Computed values

Formula  Symmetry  System  Functional  Average volume per atom [Å3/atom]  measured
ordered Hf0.5Zr0.5  P-6m2, No. 187  -1% (0001) biaxial strain  r2SCAN meta-GGA  22.6  -
beta-titanium  -  -  DFT (PBE)  17.3  volume = 17.68 Å³/atom (298 K, diffraction)
Al2O6SrTi  R32, No. 155  under 7.5 GPa pressure  DFT (PBEsol)  9.6  -
AgBaBi  P6_3/mmc, No. 194  under 1.5 GPa pressure  DFT (PBEsol)  30.9  AgBaBi (P63/mmc) at ambient pressure: volume = 32.17 Å³/atom (293 K, diffraction)
Cd3In  Pm-3m, No. 221  -  DFT (PBE)  23.9  -
SSeTe2Zn4  P2/m, No. 10  -  MACE-MPA-0 (machine-learned potential)  20.8  -
Sr2CaTi3O9  Cmmm  +1% uniaxial strain along [010]  MACE-MPA-0 (machine-learned potential)  12.2  -
CoFe2Ni2Pd3  Pmmm, No. 47  -  DFT-LDA  12.0  -